Calculated properties

* GeRhTe3 (R-3): LDA calculated VBM–CBM gap 0.31 eV
* orthorhombic Ba3SnCl2 (Immm, orthorhombic): HSE03 calculated VBM–CBM gap 0.00 eV
* LaNi2SnP (P4/nmm), (100) surface, 10.6 Å film: HSEsol calculated VBM–CBM gap 0.00 eV
* monoclinic PtPdTe2Se2(010) slab (P2_1/c, monoclinic), thickness t = 9.8 Å: r²SCAN calculated VBM–CBM gap 0.00 eV
* Hf3RhCu2, (110) slab, thickness ≈ 9 Å, indexed as {110} in the underlying cubic cell, Ag substituted for the outermost Cu: r²SCAN calculated VBM–CBM gap 0.00 eV
* tetragonal Mn2Fe5Al(100) slab (I4/mmm, tetragonal), thickness t = 9.7 Å: HISS calculated VBM–CBM gap 0.00 eV
* tetragonal Pt3Ga(101) slab (I4/mcm, tetragonal), thickness t = 9.0 Å: rev-vdW-DF2 calculated VBM–CBM gap 0.00 eV
* orthorhombic Mg2ZnS2Se(100) slab (Cmc2_1, orthorhombic), thickness t = 6.0 Å: HISS calculated VBM–CBM gap 4.21 eV
* tetragonal RuIrCu(100) slab (P4/nmm, tetragonal), thickness t = 10.7 Å: HSE06 calculated VBM–CBM gap 0.00 eV
* orthorhombic BaCaSi (Pnma, orthorhombic): HSE06 calculated VBM–CBM gap 0.67 eV
* hexagonal Y3RhPd2Ga3 (P-62m, hexagonal): PBEsol calculated VBM–CBM gap 0.00 eV
* Ti2Co, (001) film, about 10 Å thick ({100} on the underlying cubic axes), with Nb for the outermost Ti: HSE06 calculated VBM–CBM gap 0.00 eV
* rhombohedral MgTiN2(11-20) slab (R-3m, rhombohedral), thickness t = 4.5 Å: HSE06 calculated VBM–CBM gap 1.07 eV
* pyrite-type SnN2: r²SCAN calculated VBM–CBM gap 1.59 eV
* monoclinic HgZnSe2 (Cm, monoclinic): SG4 calculated VBM–CBM gap 0.00 eV
* monoclinic Be2Zn4TeSe5 (Cm, monoclinic): PBE0+SOC calculated VBM–CBM gap 2.75 eV
* tetragonal Ta3Au(110) slab (P4/mmm, tetragonal), thickness t = 4.8 Å: HSE06 calculated VBM–CBM gap 0.00 eV; vs experiment: bulk Ta3Au (A15, Pm-3n): band gap 0 eV (a metal, no gap)
* trigonal MgPbSnSe3(11-20) slab (P3m1, trigonal), thickness t = 8.3 Å: r²SCAN calculated VBM–CBM gap 1.62 eV
* hexagonal CeSn(10-10) slab (P6_3/mmc, hexagonal), thickness t = 3.8 Å: HSE06 calculated VBM–CBM gap 0.00 eV
* Nb2Pt, (101) slab, approx. thickness 12 Å, V instead of the outermost Nb: HSE12s calculated VBM–CBM gap 0.00 eV
* tetragonal Zr3TiN4(100) slab (I4/mmm, tetragonal), thickness t = 11.2 Å: HSE06 calculated VBM–CBM gap 0.00 eV
* Co2Ni7, (11-20) film, about 8 Å thick ({211} on the underlying cubic axes): optB88-vdW calculated VBM–CBM gap 0.00 eV
* hexagonal ZnIn2S4 (P6_3mc, hexagonal), two-dimensional crystal, 1 layer thick: r²SCAN+D3(BJ) calculated VBM–CBM gap 0.00 eV; vs experiment: ZnIn2S4 (P63mc): band gap 2.98 eV (nanostructure, 4 layers, micro-absorption edge)
* orthorhombic HgZnS2(010) slab (Pna2_1, orthorhombic), thickness t = 11.9 Å: HISS calculated VBM–CBM gap 2.75 eV